Calculated properties

crystal & space group & system & lab value & method & remark & result \\
\hline
Ag₃GaBi₃S₈ (silver gallium bismuth sulfide) & R3̄m & neutral silver self-interstitial (Agᵢ), 30-atom cell, μi = μi(pure element) & - & r²SCAN-L & doubtful: it includes the strain energy of another functional's geometry & formation energy -0.54 eV \\
TiAl₃N₄ (titanium aluminum nitride) & I4/mmm & (100) facet, 4.1-Å-thick slab & - & DFT-PBEsol & - & vacuum work function 2.31 eV \\
ScPtGa & Pnma & Ti substituting for Sc, 1 in 8 & - & DFT-r2SCAN & - & substitution energy 0.99 eV \\
ordered Sn₀.₁₈₇₅Ge₀.₄₃₇₅Si₀.₃₇₅ & Cm & neutral tin monovacancy (VSn) (site 3 of 3), 32-atom cell, μi = μi(pure element) & - & r²SCAN+SOC & doubtful: it includes the strain energy of another functional's geometry & formation energy 1.67 eV \\
intermetallic Fe₄Pt₄Ni₅ & I4/m & - & - & PET-OMat-S (machine-learned potential) & - & E_f -0.13 eV atom⁻¹ \\
Ti4CrAlN2 & P-6m2 & neutral Cr-on-Al antisite, 32-atom cell & - & mBEEF & - & D(E) averaged from about 0.4 eV below to about 0.4 eV above EF 0.561 states/eV per atom; spin polarization around the Fermi energy 14.01 %; maximum site-projected spin moment 3.386 μ_B \\
Fr₃IrF₆ (francium iridium fluoride) & Fm3̄m & neutral fluorine monovacancy (VF), 30 atoms per supercell & - & DFT-HSE06 & doubtful & calculated largest gap near EF 2.295 eV \\
Al₂SiS & I4̄2d & - & - & DFT (LDA) & - & CBM effective mass 0.34 m0 \\
LaScO₃ (lanthanum scandium oxide) & P6̄m2 & - & LaScO3 (Pnma): band gap = 6.0 eV (onset of optical conductivity) & DFT (LDA) & - & calculated smallest direct gap 1.840 eV \\
YGe (yttrium germanide) & Pnma & antimony substituting for germanium (SbGe), 1-in-16 replacement & - & AM05 & - & D(E) averaged from about 0.4 eV below to about 0.4 eV above EF 0.495 states/eV per atom \\
Na₃CrO₄ (sodium chromium oxide) & I4̄2m & (100) facet, 12.5-Å-thick slab & - & DFT-PBEsol & - & E_surf 0.63 J m⁻² \\
ordered Ca₂NBr₀.₅I₀.₅ & R3̄m & - & - & DFT-r2SCAN & - & CBM effective mass 0.57 m0 \\